Simulation summary

r2SCAN+D3(BJ) gives GeSnS3Se in Pm a density of 4.585 g/cm³, a mean distance to the nearest neighbour of 2.477 Å, a lattice constant a of 5.973 Å, a lattice constant b of 3.578 Å, a lattice constant c of 6.211 Å and a β of the conventional cell of 90.67 °.
PET-MAD-S 1.6+D3(BJ) (machine-learned potential) predicts that alpha-PbO2-type GeO2 (+1.5% biaxial strain parallel to (001)) has a volume of 9 Å³/atom. In the lab, unstrained GeO2 (P42/mnm) shows a volume of 9.26 Å³/atom (diffraction).
BEEF-vdW gives ordered Na1.5Li0.5Te in No. 115 a volume of 31 Å³/atom.
DFT (PBEsol) predicts that CsRbSe in P4/nmm has an elastic constant C13 of 11.30 GPa, an elastic constant C33 of 27.83 GPa, an elastic constant C44 of 4.67 GPa, a Poisson's ratio (Hill average) of 0.317, a longitudinal speed of sound in a polycrystal of 2.342 km/s and a transverse speed of sound in a polycrystal of 1.212 km/s.
DFT (r2SCAN) predicts that LuAl3O6 in No. 146 has a formation energy of -3.4 eV/atom.
B3LYP predicts that MgLa2ZrO6 in No. 148 (keeping the MgLa2TiO6 lattice) has a theoretical band gap of 6.5 eV.
DFT (PBEsol) gives AcRhH6 in R-3m a volume of 10 Å³/atom.
DFT (PBEsol) gives SiO2 in P21/c (-1.5% biaxial strain in the (100) plane) a volume of 15 Å³/atom. Measurements on unstrained SiO2 (P3221) find a volume of 12.57 Å³/atom (diffraction).
DFT (PBEsol) predicts that Ta2ZrMoP4 in No. 25 has a bulk modulus of 198 GPa.
hybrid DFT (HSE06) gives CuSc2O in No. 160 (+3% biaxial strain parallel to (0001)) (remark: without LO-TO splitting) a highest zone-center phonon frequency of 315 cm-1.
hybrid DFT (HSE06) gives Cu3Au-type Ni3In a density of states within about 0.4 eV of the Fermi level of 0.316 states/eV per atom, a spin polarisation near the Fermi level of -18.74 % and a largest spin moment on one atom of 0.588 μB.
DFT (PBEsol) gives LuSc2S4 in No. 12 a density of states within about 0.4 eV of the Fermi level of 0.285 states/eV per atom, a shear modulus (Hill average) of 48.60 GPa, a Young's modulus (Hill average) of 117.7 GPa, a highest zone-centre vibration of the computed cell of 350.3 cm⁻¹, an energy of mixing from Sc3S4 and Lu3S4 in the C2/m structure of -0.287 meV/atom and a Poisson's ratio (Hill average) of 0.211.
hybrid DFT (HSE06) predicts that La3SnO in Pm-3m (+0.8% biaxial strain in the (001) plane) has a theoretical band gap of 0.0 eV.
TM gives Al4C2SSe in I-4 a hole mass (harmonic mean over directions) of 0.461 m_e.
DFT (PBEsol) gives BiTeF in No. 186 (+2% biaxial strain parallel to (0001)) a lowest optical phonon at the zone centre (negative if imaginary) of 11.24 cm⁻¹, a mean electronic relative permittivity of 9.716 and a long-wavelength refractive index (mean over directions) of 3.117.
r2SCAN+D3(BJ)-ATM predicts that Hf3Ge3N8 in No. 166 (+3% biaxial strain parallel to (11-20)) has a volume of 12 Å³/atom.
hybrid DFT (HSE06) gives LiCd2InSe4 in I-42m a theoretical band gap of 2.1 eV.
r2SCAN+SOC predicts that MgZn8 in No. 139 has a volume of 15 Å³/atom.
DFT (r2SCAN) gives Hf3N4 in No. 12 a formation energy of -2.0 eV/atom.
DFT (PBEsol) gives GaBP2 in No. 160 (+3% biaxial strain parallel to (0001)) a lowest optical phonon at the zone centre (negative if imaginary) of 125.6 cm⁻¹, a mean lattice thermal conductivity at 300 K of 30.83 W/(m K), a lattice thermal conductivity across the c axis at 300 K of 29.58 W/(m K), a lattice thermal conductivity along the c axis at 300 K of 33.32 W/(m K) and a mean lattice thermal conductivity at 300 K with a single isotope of each element of 32.65 W/(m K).
r2SCAN+D3(BJ) gives KCuO in No. 139 (+3% biaxial strain parallel to (001)) a volume of 20 Å³/atom. In the lab, unstrained KCuO (I4/mmm) shows a volume of 19.82 Å³/atom (diffraction).
r2SCAN+rVV10 gives Cu2In in C2/c a volume of 15 Å³/atom.
DFT (PBEsol) gives Mg2YFe2 in No. 139 a density of states within about 0.2 eV of the Fermi level of 0.639 states/eV per atom, a spin polarisation near the Fermi level of -19.67 %, a shear modulus (Hill average) of 26.32 GPa, a Young's modulus (Hill average) of 69.83 GPa, an elastic constant C11 of 84.52 GPa and an elastic constant C12 of 71.92 GPa.
PET-OMat-S+D3(BJ) (machine-learned potential) predicts that NaMgAsO4 in I-4 has a shear modulus (Hill average) of 17.68 GPa, a Young's modulus (Hill average) of 47.16 GPa, an elastic constant C11 of 79.25 GPa, an elastic constant C12 of 35.62 GPa, an elastic constant C13 of 38.61 GPa and an elastic constant C33 of 51.20 GPa.
PET-MAD-S 1.6 (machine-learned potential) predicts that BaCaBiF in No. 129 has a lowest optical phonon at the zone centre (negative if imaginary) of 45.84 cm⁻¹.
PET-OMAD-S (machine-learned potential) gives InAlPBi in No. 17 a shear modulus (Hill average) of 21.69 GPa, a Young's modulus (Hill average) of 56.97 GPa, a Poisson's ratio (Hill average) of 0.313, a longitudinal speed of sound in a polycrystal of 3.762 km/s, a transverse speed of sound in a polycrystal of 1.961 km/s and an elastic Debye temperature of 214.9 K.
DFT (r2SCAN) predicts that SrH2PbO2Br2 in No. 8 has a mean electron effective mass of 0.58 m_e.
DFT (PBEsol) gives Sc4P3S in No. 65 (remark: without LO-TO splitting) a highest zone-center phonon frequency of 350 cm-1.
DFT (LDA) gives ordered Hg0.2Zn0.8Te in No. 119 (pressurized to 8 GPa) a theoretical smallest direct gap of 0.942 eV.
PET-MAD-S 1.6 (machine-learned potential) predicts that Mg5PdIn in P4/mmm has a lowest optical phonon at the zone centre (negative if imaginary) of 94.51 cm⁻¹.
DFT (r2SCAN) predicts that Rb2CaCl2Br2 in I4/mmm has a density of 2.969 g/cm³, a mean distance to the nearest neighbour of 2.938 Å, a lattice constant a of 5.331 Å, a lattice constant c of 17.39 Å and a mean distance from the Ca site to its 6 nearest neighbours of 2.736 Å.
TASK gives GaAl2P2N in Imm2 a hole mass (harmonic mean over directions) of 0.384 m_e.